First-principles data

- Er6CsCI12 (R-3): r2SCAN meta-GGA V/N 37 A^3/atom [lab value: volume 36.84 Å³/atom (diffraction)]
- ordered Mg0.5Zn0.5O (P3m1), neutral Zn vacancy defect (Vac_Zn): r2SCAN+rVV10 total magnetic moment difference (cell with one vacancy minus perfect cell) 2 Bohr magnetons
- Tl3NaSe4(100) surface (P4/mcc): r2SCAN meta-GGA surface energy γ 0.2 J/m^2
- BaPo (Fm-3m): r2SCAN+rVV10 E_form -1.9 eV per atom
- LaMg4Ge2 (P42/mnm): r2SCAN meta-GGA V/N 22 A^3/atom
- Zn3Rb2S4(112) surface (Ibam): r2SCAN meta-GGA surface energy γ 0.4 J/m^2
- Li3InNb8O22 (P1): r2SCANh magnetic moment per atom 0.0 μB per atom
- IrMo5V6 (Immm): r2SCAN meta-GGA (remark: 60% if the elements aren't told apart) area fraction of the dominant facet family in the Wulff shape 34 %